Benchmark for (C6H8ON5)(NO3) (P-1)

Volume: calculated: r²SCAN+rVV10 8.81 Å³/atom | experiment: 9.16 Å³/atom (150 K, diffraction)